According to PBE0, Ba₃SiSe [Imma, no. 74] has a calculated band gap of 1.13 eV. According to PBEsol, Ta₂WSiC₄ [P3m1, no. 156] has a formation energy of 0.20 eV per atom. At the HSE06+D3 level, CI2Se4 [Pna21] (at 4 GPa) shows a calculated smallest direct gap of 2.084 eV and a hole mass (harmonic mean over directions) of 1.427 m_e. According to PET-OMat-S (machine-learned potential), Zr₄Ti₃Al₅V₄ [I4mm, no. 107] has an elastic constant C44 of 72.65 GPa, a Poisson's ratio (Hill average) of 0.316, a longitudinal speed of sound in a polycrystal of 5.794 km/s, a transverse speed of sound in a polycrystal of 3.007 km/s and an elastic Debye temperature of 388.1 K. At the MACE-MPA-0 (machine-learned potential) level, indium bismuthide [P4/nmm, no. 129] (-1% uniaxial strain parallel to [110]) (remark: doubtful: it relaxed to a cell whose proportions differ from the given one's by over 8%) shows a volume of 31.8 Å³ per atom. As measured, unstrained InBi (P4/nmm) has a volume of 29.88 Å³/atom (diffraction). At the MS0 level, Ga₃B₂As₅ [Imm2, no. 44] shows a hole mass (harmonic mean over directions) of 0.174 m_e. At the vdW-DF3-opt1 level, TaPd₂ [Immm, no. 71] shows a volume of 15.4 Å³ per atom. As measured, it has a volume of 15.36 Å³/atom (diffraction). At the SevenNet-0 (machine-learned potential) level, URh₂Sn₂ [I4/mmm, no. 139] (remark: not the ground state) shows a highest zone-centre vibration of the computed cell of 246.9 cm⁻¹. According to MACE-MPA-0 (machine-learned potential), AgAl₂Se₄ [P4̄2m, no. 111] has a bulk modulus of 22 GPa. According to HSE06, In₃N₂P [Cmc2₁, no. 36] has an electron effective mass of 0.08 electron masses. At the PBEsol level, CsKTeSe [P3m1, no. 156] (fixed CsRbTeSe cell) shows an electron effective mass of 0.23 electron masses. According to GFN1-xTB (tight binding), Pb4SnSe2Te3 [I4mm] (remark: without LO-TO splitting) has a highest zone-center phonon of 187 cm⁻¹. According to r2SCAN, Ti₇W₅ [Cmmm, no. 65] ((001)-plane biaxial strain: +1.5%) has a longest distance from Ti to its first shell of neighbours of 3.584 Å and a strain normal to the (001) plane of -1.502 %. At the HSE06 level, K₄Na₂SbBi [P6̄m2, no. 187] (-2.4% uniaxial strain parallel to [11̄00]) shows a calculated band gap of 0.56 eV. According to r2SCAN, NbV2Ge2Si4 [Fmm2] has a formation energy of -0.26 eV per atom. According to PBEsol, B2 NiMn (-1% uniaxial strain parallel to [001]) has a magnetic moment of 2.14 μB per atom. At the r2SCAN level, CoAuCuBi₃ [P3̄m1, no. 164] ((112̄0) biaxial strain, ε∥ = -2.4%, ε⊥ = 0) shows a mean distance to the nearest neighbour of 2.636 Å, a shortest distance from Co to its first shell of neighbours of 2.484 Å and a longest distance from Co to its first shell of neighbours of 2.742 Å. According to HSE06, HgSnSeTe [Amm2, no. 38] has a density of states within about 0.2 eV of the Fermi level of 0.312 states/eV per atom. At the r2SCAN level, In₅GaN₂As₄ [Cm, no. 8] ((010)-plane biaxial strain: -2%) shows an energy relative to the unstrained cell of 7.040 meV/atom and a mean in-plane stress, positive in tension of -2.453 GPa. According to HSE06, AgIn₂BiSe₂ [I4̄m2, no. 119] has a formation energy of -0.33 eV per atom. According to PBEsol, V10Ru [C2/m] (+2% biaxial strain in the (001) plane) has a volume of 13.1 Å³ per atom. At the PBEsol level, Sr₂FeCrSe₆ [Fm3̄m, no. 225] shows a density of 5.492 g/cm³, a mean distance to the nearest neighbour of 2.620 Å, a lattice constant a of 9.710 Å and a mean distance from the Cr site to its 6 nearest neighbours of 2.442 Å. At the PET-OMat-S+D3(BJ) (machine-learned potential) level, Hf₂CN₄ [P3̄m1, no. 164] ((0001)-plane biaxial strain: +1%) shows a volume of 12.4 Å³ per atom. According to PBEsol, NaCrSe₂ [R3̄m, no. 166] has a magnetic moment of 0.75 μB per atom. In experiments on NaCrSe2 (R-3m), the saturation moment per atom is 0.75 μB (single crystal, in a saturating field, 2 K, SQUID magnetometry).